Computed values

DFT (PBE) predicts that the (0001) surface of Ce1 Re4 Zr1 in P-3m1 has a surface energy of 1.96 J/m². r2SCAN meta-GGA predicts that cubic SrVO3 has a largest atomic moment of 0.82 μB, a magnetisation of 0.21 T, a size of the spin polarisation at Fermi level of 99 % and a lead of parallel spins over the best other order of 4.2 meV per magnetic atom. r2SCAN meta-GGA predicts that Pb3 U1 in Pm-3m has a formation energy of -0.14 eV per atom. Experiment gives it a formation enthalpy of -80.01 kJ/mol (298 K, direct reaction). HSE (33% exact exchange) gives CuGaSe2:Zn (N_Zn = 10^15 cm⁻³, T_growth = 950 °C, anion share = 1, Cu share = 1) an acceptor level of 0.0408 eV. r2SCAN meta-GGA gives Al1 Ti2 Zr1 in Cmcm a magnetic moment of 0.00 μB per atom. r2SCAN+rVV10 predicts that As4 Be4 Ca1 Mg1 in P-3m1 has a formation energy of -0.61 eV per atom. PBEsol gives GaN: GaN with 2 C added and 1 N removed, structure 275893 an energy from the start of -0.49 eV. r2SCAN meta-GGA predicts that Bi1 Ga3 Hf1 Zr1 in Cmcm has a density of 9.59 g/cm³, an energy above competing phases of 42 meV/atom, a cohesive energy of 4.29 eV/atom and a states at Fermi level of 0.29 per eV per atom. a learned potential, on a structure that the potential relaxed and DFT didn't predicts that Pr3Y3Mg4Pd12 in R3m has a volume by a learned potential, on a structure that it relaxed and DFT didn't of 19.75 Å³ per atom, a formation energy by a learned potential, on a structure that it relaxed and DFT didn't of -0.789 eV per atom and an energy above rivals by a learned potential, on a structure that it relaxed and DFT didn't of 67 meV per atom. r2SCAN meta-GGA gives C2 Ce1 Ta1 in R-3m a magnetic moment of 0.00 μB per atom. DFT (PBE) gives the (211) surface of Au1 La1 in Pm-3m a work function of 2.84 eV. r2SCAN meta-GGA predicts that gahnite (zinc aluminate) has a density of 4.62 g/cm³, an energy above competing phases of -66 meV/atom and a cohesive energy of 5.76 eV/atom. When it is measured, the density is 4.62 g/cm³ (gahnite, 298 K, specific gravity). r2SCAN meta-GGA predicts that Si: the Si(001) surface with 1 As, 1 P and 4 H added, structure 19a564 has an energy from the start of -0.73 eV. r2SCAN+rVV10 gives Li4TlSbO6 in C2/m a formation energy of -1.80 eV per atom. r2SCAN+D4 predicts that h-boron nitride in P63/mmc has a computed band gap of 4.79 eV. In the lab, BN (P63/mmc) shows a band gap of 6.4 eV (hexagonal, approximate). r2SCAN+U gives Cr1 O5 V1 in Cm (remark: the magnetic order is undecided) a largest atomic moment of 0.80 μB, a magnetisation of 0.13 T and a lead of parallel spins over the best other order of 0.0 meV per magnetic atom. DFT (PBE) predicts that Ba2PdPt in Fm-3m has a magnetic moment of 0.00 μB per atom. r2SCAN meta-GGA predicts that Ca1 Ni1 Si1 in Pnma has a formation energy of -0.51 eV per atom. r2SCAN meta-GGA gives 2H-BaNiO3 in P63/mmc a volume of 13.2 Å³ per atom. In experiments on it, the volume is 13.20 Å³/atom (diffraction). r2SCAN meta-GGA predicts that Ca1 Lu1 Pt1 in I4/mmm has a volume of 25.8 Å³ per atom. r2SCAN meta-GGA predicts that Ba2 Bi1 Pt1 in Fm-3m has a largest atomic moment of 0.18 μB, a magnetisation of 0.04 T, a size of the spin polarisation at Fermi level of 51 % and a lead of parallel spins over the best other order of 7 meV per magnetic atom. DFT (PBE) predicts that the (0001) surface of Ba1 La4 Y5 in P-6m2 (a different cut) has a surface energy of 0.53 J/m². r2SCAN meta-GGA predicts that Bi1 Sn2 U1 in P4/mmm has a density of 10.55 g/cm³, an energy above competing phases of 58 meV/atom, a cohesive energy of 3.75 eV/atom and a states at Fermi level of 0.69 per eV per atom. DFT (PBEsol) predicts that a doped Al3GaAs3P layer (d = 1.15 µm, N = 1·10¹⁵ cm⁻³) has an energy above the binaries of 11.5 meV per atom.